Calculated properties

Q: What does r²SCAN+D3(BJ) give for antifluorite sodium selenide in Fm-3m, No. 225?
A: The calculated band gap Eg is 2.74 eV.

When unstrained CdTe (F-43m) is measured, the band gap is 1.56 eV (bulk).
Q: What does PBE give for cadmium telluride (-1% uniaxial strain along [111])?
A: The calculated band gap Eg is 0.72 eV.

Task: estimate the PBEsol result for Ba2N in R-3m (+3% biaxial strain in the (0001) plane, other dimensions held).
Answer: mean nearest-neighbour distance 2.751 Å, d_min(Ba–first shell) 2.751 Å and d_max from Ba to its first coordination shell 2.751 Å

When unstrained IrO2 (P42/mnm) is measured, the volume is 10.68 Å³/atom (diffraction).
Task: estimate the SevenNet-0 (machine-learned potential) result for rutile iridium oxide (+2.4% biaxial strain in the (001) plane).
Answer: volume per atom 11.2 Å3/atom

Task: estimate the PBEsol result for GaBP2 in P-4m2.
Answer: volume per atom 15.5 Å3/atom

Task: estimate the SCAN result for L12 AlCu3 in Pm-3m.
Answer: density of states N(E) averaged over approximately EF ± 0.4 eV 0.283 states/eV per atom and alloy formation energy referenced to the Fm-3m phases of copper and aluminum -249.4 meV per atom

Task: estimate the GW (G₀W₀@PBE) result for MgZnSe2 in P3m1 (-1.5% biaxial strain in the (0001) plane).
Answer: calculated band gap Eg 2.95 eV

Task: estimate the PBEsol result for TiNi2Ga in Fm-3m, No. 225 (on the lattice of TiNi2Sn).
Answer: bulk modulus K 105 GPa

Task: estimate the LDA result for Li2CuPb in F-43m, No. 216.
Answer: calculated band gap Eg 0.00 eV

Task: estimate the LDA result for SbAuPdSn in P3m1, No. 156.
Answer: volume per atom 20.8 Å3/atom

Q: What does LDA give for TaC2 in P6/mmm, No. 191?
A: The volume per atom is 8.8 Å3/atom.

Task: estimate the PBEsol result for epsilon-zirconium dihydride.
Answer: density of states N(E) averaged over approximately EF ± 0.2 eV 0.194 states/eV per atom, average band velocity magnitude at EF 4.503 10⁵ m/s, arithmetic mean of the Voigt and Reuss shear moduli 34.87 GPa, E_VRH 96.67 GPa, elastic tensor component C11 244.9 GPa and elastic tensor component C12 95.97 GPa

Task: estimate the SevenNet-l3i5 (machine-learned potential) result for Al in Fm-3m (-0.8% biaxial strain in the (111) plane).
Answer: elastic strain energy 0.506 meV per atom and avg. in-plane stress (+ = tension) -0.624 GPa

Q: What does PET-MAD-S 1.6 (machine-learned potential) give for TaWSi in P3m1, No. 156?
A: The ΔHf is 0.18 eV/atom.

Task: estimate the PBEsol result for Ti3BPb in Pm-3m, No. 221.
Answer: density of states N(E) averaged over approximately EF ± 0.2 eV 0.746 states/eV per atom, arithmetic mean of the Voigt and Reuss shear moduli 82.66 GPa, E_VRH 205.4 GPa, elastic tensor component C11 282.5 GPa, elastic tensor component C12 57.92 GPa and elastic tensor component C44 67.22 GPa

Q: What does PBE give for W2NbC3 in P-6m2, No. 187?
A: The ΔHf is -0.20 eV/atom.